DFT results

Cs3RbCl4 (space group Im-3m) was studied in PET-MAD-S 1.6 (machine-learned potential), where its lowest optical phonon at the zone centre (negative if imaginary) equals -27.52 cm⁻¹.
C11H20N2O3 (space group P1) was studied in r2SCAN+D3(BJ) (remark: doubtful: the cell isn't fully relaxed), where its energy of formation equals -0.35 eV/atom.
Within GGA-PBEsol, ZnHg₂SSe₂ (space group P3m1) is found to have an energy of formation of -0.18 eV/atom.
Within PET-OMat-S (machine-learned potential), Mn5Fe4Rh (space group P4/mmm) is found to have an elastic constant C44 of 117.1 GPa, a Poisson's ratio (Hill average) of 0.340, a longitudinal speed of sound in a polycrystal of 5.957 km/s, a transverse speed of sound in a polycrystal of 2.931 km/s and an elastic Debye temperature of 432.4 K.
Within r2SCAN meta-GGA, Sn₉Si₇ (space group P3m1) is found to have a volume of 28.1 Å³/atom.
cubic K₂TeBr₆ (space group Fm3̄m) (-1% strain applied along the [001] axis) was studied in HSE06 hybrid DFT, where its theoretical smallest direct gap equals 2.873 eV, its energy relative to the unstrained cell equals 0.113 meV/atom and its uniaxial stress, positive in tension equals -0.119 GPa.
Pd₃InSn₃Bi (space group Pmm2) (at a pressure of 4.5 GPa) was studied in GGA-PBEsol, where its density of states within about 0.2 eV of the Fermi level equals 0.403 states/eV per atom.
AuIn₂ (space group Pnma) (+2% biaxial strain in (010), no Poisson relaxation) was studied in r2SCAN meta-GGA, where its mean distance to the nearest neighbour equals 2.870 Å, its shortest distance from In to its first shell of neighbours equals 2.794 Å and its longest distance from In to its first shell of neighbours equals 3.673 Å.
Within GGA-PBEsol, Nb₆V (space group R3̄) (biaxially strained by +1.5% in the (0001) plane) is found to have a density of states within about 0.2 eV of the Fermi level of 1.500 states/eV per atom, an energy relative to the unstrained cell of 3.655 meV/atom and a mean in-plane stress, positive in tension of 2.111 GPa.
Within HSE06 hybrid DFT, CaPb₃Ge₂O₈ (space group C2) (-1% strain applied along the [010] axis) is found to have a lattice constant a of 6.980 Å, a lattice constant b of 9.745 Å, a lattice constant c of 6.977 Å, a density of 7.205 g/cm³, a mean distance to the nearest neighbour of 1.931 Å and a shortest distance from Ca to its first shell of neighbours of 2.371 Å.
Within HSE12s, Tl₂LiMnH₆ (space group P3̄m1) is found to have a net moment of 0.20 μB/atom.
Within MGGAC, TiW2Mn (space group P4/nmm) is found to have a theoretical band gap of 0.00 eV.
Within GGA-PBEsol, Ta6W5Ru (space group Immm) is found to have an energy of formation of -0.17 eV/atom.
Ba2YFe3O8 (space group P4/mmm) (-0.75% biaxial strain in the (100) plane) was studied in r2SCAN meta-GGA, where its net moment equals 1.03 μB/atom.
Within GGA-PBEsol, SrMnNiSi₂ (space group C2) (in the SrMnNiGe₂ lattice) is found to have a net moment of 0.25 μB/atom.
Within GW (G0W0@r2SCAN), GaInPAs (space group Ima2) is found to have a theoretical band gap of 1.09 eV.
Cr₂S₃Se (space group P3m1) was studied in r2SCAN+rVV10 (remark: doubtful: it includes the strain energy of another functional's geometry), where its energy of formation equals -0.63 eV/atom.
Within r2SCAN meta-GGA, Sr₂Fe₄GeP₃ (space group Amm2) is found to have a volume of 16.6 Å³/atom.
FeCo2NiPd (space group P1) was studied in PET-OMat-S (machine-learned potential), where its energy relative to the P-1 order with 80% unlike pairs equals 6.738 meV/atom.
CuNCO (space group P21/m) (-0.75% biaxial strain in the (001) plane) was studied in HSE06+D3, where its lattice constant a equals 3.487 Å, its lattice constant b equals 5.643 Å, its lattice constant c equals 5.877 Å, its density equals 3.036 g/cm³, its mean distance to the nearest neighbour equals 1.356 Å and its shortest distance from O to its first shell of neighbours equals 1.179 Å.
FeSi-type RuSi (+1.5% biaxial strain in (111), no Poisson relaxation) was studied in WC, where its theoretical band gap equals 0.19 eV. In the lab, unstrained RuSi (P213) shows a band gap of 0.31 eV (activated resistivity).
CdZrF6 (space group Cmme) was studied in r2SCAN meta-GGA, where its density equals 5.238 g/cm³, its mean distance to the nearest neighbour equals 2.105 Å, its lattice constant a equals 7.533 Å, its lattice constant b equals 10.44 Å, its lattice constant c equals 5.122 Å and its mean distance from the Cd site to its 6 nearest neighbours equals 2.291 Å.
Y3NbO7 (space group Cmcm) (+1.6% biaxial strain in the (001) plane) was studied in GW (G0W0@r2SCAN), where its theoretical smallest direct gap equals 4.951 eV.
Within SCAN, tetragonal CaTiO₃ (space group I4/mcm) (-2.25% strain applied along the [001] axis) is found to have a volume of 11.1 Å³/atom. Experimentally, unstrained CaTiO3 (I4/mcm) has a volume of 11.76 Å³/atom (298 K, diffraction).
Within optB88-vdW, YPt₂Pb (space group P6₃/mmc) (remark: doubtful: it includes the strain energy of another functional's geometry) is found to have an energy of formation of -0.76 eV/atom.
Ge₄SeS₃ (space group Pm) (ordered, space group Pm, 50% unlike pairs) was studied in r2SCAN+rVV10, where its volume equals 24.2 Å³/atom.
Within evGW@r2SCAN, Cd₅Hg₂STe₆ (space group Cm) (biaxially strained by +2.4% in the (001) plane) is found to have a theoretical band gap of 0.84 eV.
Within HSE12, 1T-HfS2 (space group P-3m1) is found to have a theoretical band gap of 2.24 eV. As measured, it has a band gap of 2.0 eV (1T layered).
Within rVV10, C₁₆H₁₅ (space group P1̄) (at a pressure of 1.5 GPa) (remark: without LO-TO splitting) is found to have a top optical phonon of 3129 cm-1.
GeInSbTe4 (space group Cm) was studied in rev-vdW-DF2, where its volume equals 30.9 Å³/atom.
Within PBEsol+D3(BJ), Al4Te4BrClI2 (space group P1) (remark: doubtful: it includes the strain energy of another functional's geometry) is found to have an energy of formation of -0.78 eV/atom.
CdGa₂AsPO₇ (space group R3) was studied in r2SCAN meta-GGA, where its energy of formation equals -1.71 eV/atom.